{"formula": "TaRh2Ge", "sg": "I4/mmm, no. 139", "xc": "DFT-r2SCAN", "real part of the relative permittivity at 633 nm": 9.6, "optical dielectric constant (imaginary part, 633 nm)": 24}
{"formula": "lithium zinc phosphate (LiZnPO4)", "sg": "Pna21, no. 33", "xc": "DFT-r2SCAN", "CBM effective mass [m0]": 0.54}
{"formula": "Tb2PmRb3Te6", "sg": "C2/m, no. 12", "xc": "r2SCAN+rVV10", "remark": "4f levels left out", "computed smallest direct gap [eV]": 2.13, "bandgap calculated with spin–orbit coupling (SOC) [eV]": 1.25, "computed smallest direct gap including spin–orbit coupling (SOC) [eV]": 2.02}
{"formula": "BaAu3As3", "sg": "Pm-3n", "xc": "r2SCAN+rVV10", "reflectance at 450 nm [%]": 51, "reflectance at 550 nm [%]": 55, "reflectance at 633 nm [%]": 55, "reflectance at 650 nm [%]": 54}
{"formula": "Sc4SiSb", "sg": "P21/m, no. 11", "xc": "DFT-r2SCAN", "DOS at the Fermi level [per eV per atom]": 0.68}
{"formula": "Au6Pd2Sc", "sg": "C2/m, no. 12", "xc": "DFT-r2SCAN", "single-crystal elastic constant C44 [GPa]": 51.2, "single-crystal elastic constant C55 [GPa]": 41.8, "single-crystal elastic constant C66 [GPa]": 63.2, "single-crystal elastic constant C15 [GPa]": 1.2, "single-crystal elastic constant C25 [GPa]": 0.3, "single-crystal elastic constant C35 [GPa]": 2.2}
{"formula": "AlLaSi", "sg": "P-6m2, no. 187", "experiment": "AlLaSi (I41md): plasma energy 1.49 eV (single crystal, 295 K, infrared reflectivity)", "xc": "DFT-r2SCAN", "bare conduction-electron plasma energy Ep [eV]": 2.38, "smallest eigenvalue of the unscreened plasma frequency tensor [eV]": 2.24, "position of the lowest plasmon resonance [eV]": 13.89, "plasmonic FOM (−Re ε/Im ε) at 633 nm": 0.25, "solar absorptivity of the opaque material [%]": 45, "daylight transmittance of a 10 nm film [%]": 38}
{"formula": "VMnAsO6", "sg": "P-31c, no. 163", "xc": "r2SCAN+U", "electric field gradient Vzz at Mn [×10²¹ V/m²]": -0.30, "Mn-site field-gradient asymmetry parameter": 0.00, "absolute value of eQV_zz/h at the manganese nucleus [MHz]": 2.40, "highest-frequency Mn NQR line [MHz]": 0.720, "electric field gradient Vzz at V [×10²¹ V/m²]": 2.63, "V-site field-gradient asymmetry parameter": 0.00}
{"formula": "NaH3Se2O6", "sg": "P21/c", "xc": "r2SCAN + SOC", "valence-band spin splitting Δv [meV]": 0.00, "coefficient α of the SOC-induced valence-band spin splitting [eV Å]": 0.00, "conduction-electron spin splitting [meV]": 0.00, "conduction band spin splitting parameter αc [eV Å]": 0.00}
{"formula": "InPd4La2Si3", "sg": "P-4m2, no. 115", "xc": "DFT-r2SCAN", "abs. cross section per particle volume (small sphere in water, 400–700 nm) [μm²/μm³]": 26, "abs. cross section per particle volume (small sphere in water, 700–1350 nm) [μm²/μm³]": 7.1}
{"formula": "MoY3B7", "sg": "Cmcm, no. 63", "xc": "DFT-r2SCAN", "minimum B–B interatomic distance [Å]": 1.80, "minimum molybdenum–boron bond distance d_min [Å]": 2.33, "minimum yttrium–boron bond distance d_min [Å]": 2.64}
{"formula": "VN3S2Cl2", "sg": "P-1, no. 2", "xc": "r2SCAN + SOC", "valence-band spin splitting Δv [meV]": 0.00, "coefficient α of the SOC-induced valence-band spin splitting [eV Å]": 0.00, "conduction-electron spin splitting [meV]": 0.00, "conduction band spin splitting parameter αc [eV Å]": 0.00}
{"formula": "Pd3EuS4", "sg": "Pm-3n, no. 223", "xc": "DFT-r2SCAN", "formation energy from the elements [eV per atom]": -1.00}
{"formula": "selenium monosulfide (SeS)", "sg": "P1, no. 1", "xc": "r2SCAN+rVV10", "V/N [Å3/atom]": 25.7}
{"formula": "TcPaSiH2", "sg": "Cmcm, no. 63", "xc": "DFT-r2SCAN", "hyperbolic spectral bandwidth Δ(ħω) [eV]": 0.00, "⟨ε2^inter⟩ (800–2500 nm)": 50}
{"formula": "Sc11Co4Ga9", "sg": "Cmmm", "xc": "DFT-r2SCAN", "formation energy from the elements [eV per atom]": -0.58}